According to the study of a defect in DD-RSH-CAM (with r²SCAN+rVV10's lattice and size correction), H_i in orthorhombic Tl3AgI4 (space group Pmmn) has a defect acceptor level above the VBM (DD-RSH-CAM) of 1.95 eV, a depth of the deepest CTL from the closest band edge (DD-RSH-CAM functional) of 1.41 eV, an E_C − E_D of interstitial hydrogen (DD-RSH-CAM) of 1.41 eV and an E_f(H_i⁺) at the VBM (DD-RSH-CAM, relative to H2 gas) of 0.26 eV.
At the r²SCAN level, tetragonal WSi2O7 (space group P4_22_12) shows a heat of formation of -2.70 eV per atom.
According to r²SCAN, the 4H-GaAs (10-16) surface has a specific surface energy of 0.81 J/m². When GaAs (zinc-blende, F-43m) is measured, the surface energy is 0.86 J/m² ((110) face).
According to HSE06, as a correction to r²SCAN+rVV10, the orthorhombic SrAu2SnSe4 (001) surface (space group I222) (remark: the crystal distorts in a learned potential) has a HSE06 depth of the valence band maximum below the vacuum level of 5.81 eV and an electron affinity (EA) from the HSE06 hybrid functional of 4.55 eV.
At the r²SCAN level, tetragonal LaGa6 (space group P4/nbm) (no spin) shows a heat of formation of -0.41 eV per atom.
According to HSE, cubic Zn2Mn3O8 (space group P4_332) has a heat of formation of -1.64 eV per atom.
At the r²SCAN+rVV10 level, orthorhombic CsK2LiBaMg3F12 (space group Cmcm) shows a G-modulus of 36 GPa and a Young's modulus (Y) of 92 GPa.
At the r²SCAN, with faces that a learned potential relaxed and DFT didn't level, trigonal Ti6Hg2O3 (space group P-3m1) shows an E_form of a 5 nm particle from MLFF-relaxed slabs not re-relaxed in DFT of -1.373 eV per atom.
According to r²SCAN, the hexagonal Cu3As (10-11) surface (space group P6_3cm) (remark: perhaps lowered by a distortion) has a specific surface energy of 0.70 J/m².
According to r²SCAN+rVV10, tetragonal Li4MgIn2SiTe4Se4 (space group P-42m) has an atomic volume of 27.6 Å^3/atom.
At the r²SCAN+rVV10 level, triclinic GaNbSi22O48 (space group P1) shows an atomic volume of 12.6 Å^3/atom.
According to rev-vdW-DF2, PtTe (space group R-3m) has an atomic volume of 23.1 Å^3/atom. Experiment gives it a volume of 22.65 Å³/atom (diffraction).